Formula & Symmetry & Case & experimental value & Theory & Result \\
\hline
ZnInAsSe & R3m & - & - & HSE06 & cell length a 4.201 Å; c lattice constant 20.41 Å; theoretical density 5.335 g/cm³; mean nearest-neighbour (NN) spacing 2.508 Å; smallest first-neighbour distance of arsenic 2.447 Å; longest As bond length in the first coordination shell 2.583 Å \\
PbC2O4 & C2/c & +1.6% biaxial strain in the (010) plane & - & r2SCAN+rVV10 & cell length a 10.63 Å; unit cell dimension b 5.216 Å; c lattice constant 7.828 Å; theoretical density 5.369 g/cm³; mean nearest-neighbour (NN) spacing 1.427 Å; smallest first-neighbour distance of oxygen 1.254 Å \\
Ti₅Mn₄Cu & P4/mmm, tetragonal & - & - & r²SCAN & cell length a 2.988 Å; c lattice constant 14.92 Å; theoretical density 6.516 g/cm³; mean nearest-neighbour (NN) spacing 2.547 Å \\
ZnGa2SnO6 & R3 & - & - & HSE06 & cell length a 5.137 Å; c lattice constant 13.76 Å; theoretical density 6.647 g/cm³; mean nearest-neighbour (NN) spacing 1.952 Å; smallest first-neighbour distance of zinc 2.027 Å; longest Zn bond length in the first coordination shell 2.257 Å \\
C₁₈H₁₆Cl₂N₄Pd & P1̄, triclinic & - & a = 7.166, b = 7.916, c = 9.529 Å (293 K, X-ray diffraction, on the paper's own axes) & HSE06+D3 & cell length a 7.058 Å; unit cell dimension b 7.829 Å; c lattice constant 9.551 Å; theoretical density 1.776 g/cm³; mean nearest-neighbour (NN) spacing 1.202 Å; smallest first-neighbour distance of chlorine 2.300 Å \\
ZrTaGaC & P3̄m1, trigonal & P-3m1 order with 0% unlike pairs & - & r²SCAN & cell length a 3.224 Å; c lattice constant 13.79 Å; theoretical density 9.471 g/cm³; mean nearest-neighbour (NN) spacing 2.387 Å \\
Sc₂OS₂ & P4/nmm, tetragonal & +2.4% biaxial strain in the (001) plane & - & r²SCAN & cell length a 3.717 Å; c lattice constant 12.91 Å; theoretical density 3.165 g/cm³; mean nearest-neighbour (NN) spacing 2.310 Å; smallest first-neighbour distance of sulfur 2.342 Å; longest S bond length in the first coordination shell 2.772 Å \\
Zr₂NbReS₈ & Imm2, orthorhombic & -1.5% uniaxial strain along [001] & - & r2SCAN+D3(BJ) & cell length a 3.394 Å; unit cell dimension b 24.67 Å; c lattice constant 5.765 Å; theoretical density 4.939 g/cm³; mean nearest-neighbour (NN) spacing 2.452 Å; smallest first-neighbour distance of niobium 2.478 Å \\